HSE06 gives Cs2LiNF6 (Fm-3m) (at 3 GPa) (remark: without LO-TO splitting) an ω_max(Γ) of 466 cm-1. SG4 gives HgCdSTe (R3m, No. 160) (+1% (0001) biaxial strain) (remark: without LO-TO splitting) an ω_max(Γ) of 256 cm-1. PBEsol gives K2PdS2 (Cmc2_1, No. 36) (remark: without LO-TO splitting) an ω_max(Γ) of 327 cm-1. r2SCAN+D3(BJ)-ATM gives C6H4F4Br2P2 (P-1) (remark: without LO-TO splitting) an ω_max(Γ) of 3147 cm-1. PET-OMat-S (machine-learned potential) gives Sc4Pd3In (R-3m, No. 166) (remark: without LO-TO splitting) an ω_max(Γ) of 224 cm-1. r2SCAN+D3(BJ) gives C4H21NO6 (P2_1/m, No. 11) (remark: without LO-TO splitting) an ω_max(Γ) of 3467 cm-1. r2SCAN gives CrC (Fm-3m) (remark: doubtful; without LO-TO splitting) an ω_max(Γ) of 449 cm-1. PET-MAD-S 1.6 (machine-learned potential) predicts that BaCaMg4P4 (Cmme, No. 67) (remark: without LO-TO splitting) has an ω_max(Γ) of 407 cm-1. PET-OMat-S (machine-learned potential) predicts that Pd6CoIn2 (C2/m, No. 12) (remark: without LO-TO splitting) has an ω_max(Γ) of 186 cm-1. HSE06 gives Sc3PtNi2 (P4/mmm, No. 123) (remark: without LO-TO splitting) an ω_max(Γ) of 282 cm-1. PET-OMAD-S (machine-learned potential) gives Au2Ag6Bi (Immm, No. 71) (remark: without LO-TO splitting) an ω_max(Γ) of 164 cm-1. LDA gives Ni2Au (P-3m1, No. 164) (remark: without LO-TO splitting) an ω_max(Γ) of 276 cm-1. PBEsol gives BaSrAl4O8 (P-31m, No. 162) (remark: without LO-TO splitting) an ω_max(Γ) of 931 cm-1. PET-OMat-S (machine-learned potential) gives Sn6PdSe2 (P-62m, No. 189) (remark: without LO-TO splitting) an ω_max(Γ) of 147 cm-1. PBEsol gives Ba2SrCaS4 (P2/m, No. 10) (remark: without LO-TO splitting) an ω_max(Γ) of 247 cm-1. PET-OMat-S (machine-learned potential) predicts that InGa5B2P8 (R3m, No. 160) (remark: without LO-TO splitting) has an ω_max(Γ) of 706 cm-1. HSE06 predicts that Sc2V3Rh (R-3m, No. 166) (remark: without LO-TO splitting) has an ω_max(Γ) of 276 cm-1. PET-MAD-S 1.6 (machine-learned potential) gives PbHgSe2 (P3m1, No. 156) (remark: without LO-TO splitting) an ω_max(Γ) of 181 cm-1. PBEsol predicts that Pd6AuCu2Sn3 (Pmmm) (-2.25% biaxial strain in the (010) plane) (remark: without LO-TO splitting) has an ω_max(Γ) of 215 cm-1. optPBE-vdW predicts that Mo2WAl (P4/mmm, No. 123) (remark: without LO-TO splitting) has an ω_max(Γ) of 325 cm-1. SevenNet-0 (machine-learned potential) gives VFe2B4 (Immm) (remark: without LO-TO splitting) an ω_max(Γ) of 682 cm-1. PBEsol predicts that Mo3Ru2Ni (P-6m2, No. 187) (remark: without LO-TO splitting) has an ω_max(Γ) of 253 cm-1. MACE-MPA-0 (machine-learned potential) gives TaNbCo2 (P2_1/m, No. 11) (remark: without LO-TO splitting) an ω_max(Γ) of 213 cm-1. PET-OMat-S (machine-learned potential) predicts that RbNaPb2Bi2 (P3m1, No. 156) (remark: without LO-TO splitting) has an ω_max(Γ) of 127 cm-1. SevenNet-l3i5 (machine-learned potential) gives RbPtF6 (R-3m) (remark: without LO-TO splitting) an ω_max(Γ) of 553 cm-1. In experiments on RbPtF6 (R-3), the highest zone-centre phonon is 639 cm⁻¹ (powder, 295 K, Raman). r2SCAN predicts that Ti2Pd4Ni2B (I4/mmm, No. 139) (remark: without LO-TO splitting) has an ω_max(Γ) of 597 cm-1. PBEsol gives Ba2P2O5 (P4/mmm, No. 123) (remark: without LO-TO splitting) an ω_max(Γ) of 514 cm-1. SevenNet-0 (machine-learned potential) gives La6Co2Mn (P-31m, No. 162) (remark: without LO-TO splitting) an ω_max(Γ) of 138 cm-1. HSE06+D3(BJ) predicts that CS14 (R-3m, No. 166) (pressurized to 3 GPa) (remark: without LO-TO splitting) has an ω_max(Γ) of 1562 cm-1. MACE-MPA-0 (machine-learned potential) gives RuCo2AlC (P4/mmm, No. 123) (remark: without LO-TO splitting) an ω_max(Γ) of 530 cm-1. r2SCAN gives Ag2Cu2TiS4 (I-42m, No. 121) (remark: without LO-TO splitting) an ω_max(Γ) of 427 cm-1. PBEsol predicts that CTAS (Ca3Al3Si2TaO14) (remark: without LO-TO splitting) has an ω_max(Γ) of 975 cm-1.